First-principles data

Calculations on Cs2RbYF6 [Fm-3m] with r2SCAN meta-GGA yield a shear modulus of elasticity of 11.8 GPa, a Young's modulus (Y) of 31.5 GPa, a Poisson ratio (ν) of 0.34, a ρ_calc of 4.09 g cm⁻³, an incompressibility K of 32.0 GPa and a universal anisotropy index (5G_V/GR + KV/KR − 6) of 4.4.

With r2SCAN meta-GGA, we obtain for WNiRhPt [I-4m2] a Vzz at the W nucleus of -3.90 ×10²¹ V/m², a tungsten electric field gradient (EFG) asymmetry parameter of 0.00, a Vzz at the Ni nucleus of -3.66 ×10²¹ V/m², a nickel electric field gradient (EFG) asymmetry parameter of 0.00, a Ni quadrupolar coupling magnitude of 14.4 MHz and a maximum nickel nuclear quadrupole resonance (NQR) frequency of 7.18 MHz.

With r2SCAN meta-GGA, we obtain for Zr4FeN2 [Cmcm] (remark: metallic, and in good metals electrons carry most of the heat) a Pugh's ductility index (B/G) of 1.60, a speed of longitudinal sound waves of 6.74 km/s, a shear wave velocity of 3.93 km/s, an average sound velocity of 4.36 km/s, a θD of 525 K and an amorphous limit of the lattice thermal conductivity of 1.3 W/mK.

Calculations on V2Te2O9 [P2_1/c] with r2SCAN meta-GGA yield a mean Bader charge on vanadium atoms of 2.30 e, a mean Bader charge on tellurium atoms of 2.50 e and a mean Bader charge on oxygen atoms of -1.07 e.

With r2SCAN meta-GGA, we obtain for Zr2Co6B [Fm-3m] a volume per atom of 11.8 A^3/atom.

As measured, C2H6O6S2Zn (Cc) has a volume of 10.58 Å³/atom (295 K, diffraction). Calculations on C2H6O6S2Zn [Cc] with r2SCAN+rVV10 yield a volume per atom of 10.1 A^3/atom.

With r2SCAN+rVV10, we obtain for ammonium pentazolate (NH4N5) [Pcca] a volume per atom of 9.0 A^3/atom.

With r2SCAN meta-GGA, we obtain for Na2MnPuS4 [P2/m] a number of electrons in occupied 3d states per Mn atom of 5.3, a centre of gravity of the occupied Mn 3d states with respect to the top of the valence band of -2.74 eV, a number of electrons in occupied 6d states per Pu atom of 2.4, a number of electrons in occupied 5f states per Pu atom of 5.1, a centre of gravity of the occupied Pu 5f states with respect to the top of the valence band of -1.62 eV and a number of electrons in occupied 3p states per S atom of 4.8.